Calculated properties

| formula | space group | case | theory | remark | result | lab value |
|---|---|---|---|---|---|---|
| SnSi3Ge4 | P1, triclinic | - | MS2 | - | calculated widest gap near the Fermi level 0.531 eV; calculated gap between filled and empty levels 0.531 eV | - |
| Mn2Na14O9 | P-3, trigonal | neutral O vacancy (V_O) (site 2 of 3), 25 atoms per supercell | DFT-r2SCAN | doubtful: the result may have an error that comes from the set-up or the analysis | mean outward shift of the defect site's first shell of neighbours -0.023 Å | - |
| GaTiSb (1 0 0) surface | Fdd2, orthorhombic | slab thickness = 6.6 Å | DFT-PBEsol | - | density of states within about 0.2 eV of the Fermi level 0.912 states/eV per atom | - |
| ZnCdCl4 | C2/m, monoclinic | - | PBEsol+D3(BJ) | - | volume 21.8 Å³/atom | - |
| B2 MnNi | Pm-3m, cubic | Pt at the Ni position (Pt_Ni), 6.25% Pt doping | DFT-PBEsol | - | density of states within about 0.4 eV of the Fermi level 0.791 states/eV per atom; spin polarisation near the Fermi level -39.08 %; net spin moment of the cell 68.84 μB; largest spin moment on one atom 3.451 μB | - |
| PdIr2 | I4/mmm, tetragonal | In at the Ir position (In_Ir), 1 of 18 replaced | DFT-PBE | - | lattice constant a 2.763 Å; lattice constant c 11.77 Å; mean distance from the doped site to its 12 nearest neighbours 2.777 Å; change in volume per atom 1.285 % | - |
| α-silicon nitride | P31c, trigonal | C at the N position (C_N) (site 3 of 4), 1 of 16 replaced | DFT-PBEsol | - | calculated widest gap near the Fermi level 3.240 eV; calculated gap between filled and empty levels 0.563 eV | undoped Si3N4 (P31c): optical gap 5.6 eV (powder, diffuse reflectance edge) |
| VSnS2Se2 | Pm | sheet, 1 layer | PBE+D3(BJ) | - | energy of formation -0.44 eV/atom | - |
| TiHf2CN2 | P3m1, trigonal | Se at the C position (Se_C), 1 of 4 replaced | PET-OMat-S (machine-learned potential) | - | substitution energy 2.28 eV | - |
| CdZnSb3I | Cc | (010) surface, 15.0 Å film | DFT (LDA) | - | surface energy 0.65 J/m2 | - |
| Nb2Li16N8O | R-3, rhombohedral | Pb at the Li position (Pb_Li) (next to 5 Li and 4 N), 1 of 16 replaced | DFT-PBEsol | doubtful: it includes the strain energy of another functional's geometry | substitution energy 3.90 eV | - |
| tiemannite (mercury selenide) | - | (1 1 0) face, slab thickness = 17.4 Å | SCAN | doubtful: it includes the strain energy of another functional's geometry | surface energy 0.17 J/m2 | - |